How well do first-principles methods describe K2PdF6 (P-3m1)?

Lattice constant c: measured: 4.667 Å (trigonal) | calculated: DFT-r2SCAN 4.616 Å
Volume: measured: 14.68 Å³/atom (diffraction) | calculated: r²SCANh 14.38 Å³/atom; r²SCAN+rVV10 14 Å³/atom; BLYP 16.28 Å³/atom; SevenNet-l3i5 (machine-learned potential) 15.75 Å³/atom; DFT-PBEsol 14.72 Å³/atom; vdW-DF2 15.47 Å³/atom; r²SCAN+D3(BJ) 14.16 Å³/atom; DFT-r2SCAN 14.48 Å³/atom; DFT-HSE06 15.26 Å³/atom
Formation energy: measured: -2040 kJ/mol, or -2.349 eV per atom (formation enthalpy, at 298 K, by solution calorimetry) | calculated: vdW-DF2 -2.39 eV/atom; DFT-r2SCAN -2.335 eV/atom; SevenNet-l3i5 (machine-learned potential) -2.139 eV/atom; DFT-HSE06 -2.195 eV/atom; r²SCAN+rVV10 -2.372 eV/atom; BLYP -2.196 eV/atom; r²SCANh -2.345 eV/atom; r²SCAN+D3(BJ) -2.353 eV/atom; DFT-PBEsol -2.126 eV/atom
Lattice constant a: measured: 5.717 Å (trigonal) | calculated: DFT-r2SCAN 5.709 Å